DFT results

AM05 predicts that Cs at the K position in rhombohedral perovskite KNbO3 (1 out of 9) has a computed maximum gap around the Fermi energy of 2.156 eV and a computed ε(lowest unoccupied) − ε(highest occupied) of 2.156 eV.
Hartree-Fock gives Y at the Mg position in chalcopyrite MgSiAs2 in I-42d (1 out of 16) a computed maximum gap around the Fermi energy of 3.898 eV. In the lab, undoped MgSiAs2 (I-42d) shows a band gap of 1.83 eV.
HSE06 hybrid DFT predicts that Mg3Pb12Te2S10Se3 in Cm (pair in the middle configuration) has a computed maximum gap around the Fermi energy of 1.010 eV, a computed ε(lowest unoccupied) − ε(highest occupied) of 1.010 eV and a pair association energy (negative favors association) of -0.008 eV.
DFT-LDA gives Zn at the Ga position in GaAl3PAs3 in Pmm2 (1 out of 4) a computed maximum gap around the Fermi energy of 1.376 eV and a computed ε(lowest unoccupied) − ε(highest occupied) of 0.000 eV.